{"formula": "Zn2NaRbP2", "sg": "No. 164", "xc": "HSE06", "V/N [A^3/atom]": 23.3}
{"formula": "moncheite (PtTe2)", "xc": "rMS-RPBEl", "V/N [A^3/atom]": 24.7, "lab value": "volume 24.43 Å³/atom (diffraction)"}